hercynite (iron aluminate); r²SCAN; aggregate shear modulus 83.9 GPa; aggregate Young's modulus 222 GPa; Poisson coefficient ν in the isotropic approximation 0.322; C11 277 GPa; C12 174 GPa; C13 174 GPa; vs lab value: shear modulus = 84.5 GPa (single crystal, MHz ultrasonics), Poisson's ratio = 0.324 (spinel, 298 K, Hill average from single-crystal constants, ultrasonic pulse), C11 = 266 GPa (hercynite, spinel, single crystal, 298 K), C12 = 182.5 GPa (hercynite, spinel, single crystal, 298 K)